According to vdW-DF2, TaNbMo2P4 (space group P3m1) has a density of states N(E) averaged over approximately EF ± 0.4 eV of 0.406 states/eV per atom.
At the DFT (r2SCAN) level, the (0001) surface of AmCl3 (space group P63/m) (4.1 Å film) shows an electron affinity χ of 6.2 eV.
At the HISS level, a neutral Cl-on-Br antisite in a sheet of ZrBrCl (36-atom cell) (remark: doubtful) shows a VBM depth below vacuum of 4.5 eV.
At the hybrid DFT (HSE06) level, the Y3Te2Se (110) surface (space group I4/mmm, #139) (8.9 Å film) (remark: doubtful: it includes the strain energy of another functional's geometry) shows a γ_surf of 0.4 J/m^2.
According to hybrid DFT (HSE06), an isolated sheet of 14H-PbI2 (space group P3m1, #156) (3 layers) has a calculated lowest direct band-gap energy E_dir of 3.097 eV. When PbI2 (R-3m) is measured, the band gap is 2.98 eV (film, 1 layer, scanning tunnelling spectroscopy).
At the r2SCAN+D3(BJ) level, AsP3 (space group Cm) shows a lattice constant a of 10.80 angstrom, a cell parameter along the b axis of 3.346 angstrom and a unit cell dimension c of 5.798 angstrom.
At the HISS level, the TlFeSe2 (100) surface (space group C2/m, #12) (10.3 Å film) (remark: not the ground state; doubtful) shows a calculated lowest direct band-gap energy E_dir of 0.726 eV.
According to hybrid DFT (HSE06), the (001) surface of Li2O (space group Pnma) (5.8 Å film) has a calculated band-gap energy of 3.6 eV. In the lab, bulk Li2O (Fm-3m) shows an optical gap of 6.6 eV (optical absorption).
At the DFT (PBEsol) level, Pb2CN2Br2 (space group C2/m) shows a me* of 0.51 m0.
At the DFT (PBEsol) level, TiPt8 (space group I4/mmm, #139) shows a density of states N(E) averaged over approximately EF ± 0.2 eV of 0.903 states/eV per atom.
At the DFT (PBEsol) level, Sc6ZnBi2 (space group P-62m) shows a V/N of 23 Å^3/atom.
At the r2SCAN+rVV10 level, Ge substituting for Zn in Ba2ZnO3 (space group C2/c) (1 in 4) (remark: doubtful: it includes the strain energy of another functional's geometry) shows an energy of substitution of 1.0 eV.
According to DFT (r2SCAN), a Sn substitutional on Ti in Ti2VO5 (space group C2/c, #15) (1 in 8) has a lattice constant a of 10.19 angstrom, a cell parameter along the b axis of 5.070 angstrom, a unit cell dimension c of 7.132 angstrom, an average distance from the dopant site to its 6 nearest neighbors of 2.066 angstrom and a change in average atomic volume of 1.785 %.
According to DFT (PBEsol), BaSrAg6In (space group P3m1, #156) has a density of states N(E) averaged over approximately EF ± 0.4 eV of 0.427 states/eV per atom, an ω_max(Γ) of the simulation cell of 147.6 cm⁻¹ and an enthalpy of mixing ΔH_mix from the P-3m1 end members Sr2Ag6In and Ba2Ag6In of 2.301 meV atom⁻¹.
According to hybrid DFT (HSE06), MgAgBi (space group P4/nmm, #129) has a calculated band-gap energy of 0.0 eV.
At the rev-vdW-DF2 level, a neutral Pd self-interstitial in Rb2PdSe2 (space group Immm, #71) (35-atom cell, from the pure elements) (remark: doubtful: it includes the strain energy of another functional's geometry) shows a formation energy E_f of 1.5 eV.
At the HSE12s level, a neutral Cu vacancy (7-fold site) in MgCuAs (space group P3m1) (54-atom cell) (remark: doubtful: the average over energy may be far from the value at the Fermi level itself, and can even change the other way) shows a density of states N(E) averaged over approximately EF ± 0.4 eV of 0.054 states/eV per atom.
According to DFT (r2SCAN), Hf12In3Ga (space group P4/mmm, #123) has a density of states N(E) averaged over approximately EF ± 0.4 eV of 0.783 states/eV per atom.
At the DFT (LDA) level, the Co2Cu5 (100) surface (space group Immm, #71) (3.7 Å film) shows a net magnetization of 0.5 Bohr magnetons per atom.
According to sX-LDA, the Ba2HfS2Se2 (001) surface (space group I4/mmm, #139) (16.2 Å film) has a calculated lowest direct band-gap energy E_dir of 1.031 eV.
At the DFT (r2SCAN) level, the Mg5NiZn4 (110) surface (space group P4/mmm, #123) (6.7 Å film) (remark: doubtful: the cells may differ in a second way, such as a distortion that only some of them made, so their differences needn't come from the stated change) shows a workfunction of 4.1 eV.
According to DFT (r2SCAN), a Cl substitutional on S (site 2 of 3) in InPS3Se (space group P1, #1) (1 in 18) has a calculated max. energy gap near EF of 0.939 eV and a calculated E_gap (HOMO-LUMO) of 0.939 eV.
At the DFT (PBEsol) level, the Ga3Al2SbN3As3 (10-10) surface (space group P31m, #157) (5.1 Å film) shows an electron affinity χ of 4.1 eV.
According to SevenNet-l3i5+D3(BJ) (machine-learned potential), NaTlO2 (space group I4_1/amd, #141) has a ΔEf of -1.2 eV per atom.
According to PET-OMat-S (machine-learned potential), a Mg substitutional on Cr (4-fold site) in Cr23C6 (space group Fm-3m, #225) (1 in 23) has an energy of substitution of 1.6 eV.
At the DFT (PBEsol) level, Hf3Zr4N7 (space group R3, #146) shows a density of states N(E) averaged over approximately EF ± 0.4 eV of 0.327 states/eV per atom.
According to HSE12s, an Y substitutional on Ta in wolframite InTaO4 (1 in 4) has a calculated max. energy gap near EF of 2.959 eV, a calculated E_gap (HOMO-LUMO) of 2.177 eV, a net spin magnetisation per cell of 2 Bohr magnetons and a highest spin moment of any atom of 0.807 Bohr magnetons.
According to HSE06+D3(BJ), HfZr3S4Se4 (space group P3m1, #156) has a calculated max. energy gap near EF of 1.317 eV and a calculated E_gap (HOMO-LUMO) of 1.317 eV.
According to r2SCAN+SOC, a neutral Pd monovacancy (4-fold site) in CaPd2Zn2 (space group I4/mmm, #139) (30-atom cell) has a density of states N(E) averaged over approximately EF ± 0.4 eV of 0.338 states/eV per atom.
At the SevenNet-0 (machine-learned potential) level, a neutral Hf-on-Zn antisite (site 1 of 4) in HfTi3Zn8 (space group P3m1, #156) (36-atom cell, from the pure elements) shows a formation energy E_f of 0.9 eV.
According to r2SCAN+D3(BJ), the (100) surface of CaMgPt2Al (space group I-4m2) (6.1 Å film) (remark: doubtful: it includes the strain energy of another functional's geometry) has a γ_surf of 1.4 J/m^2.
At the PET-OMat-S (machine-learned potential) level, NaLi2AcP2 (space group P-3m1, #164) shows a ΔEf of -0.9 eV per atom.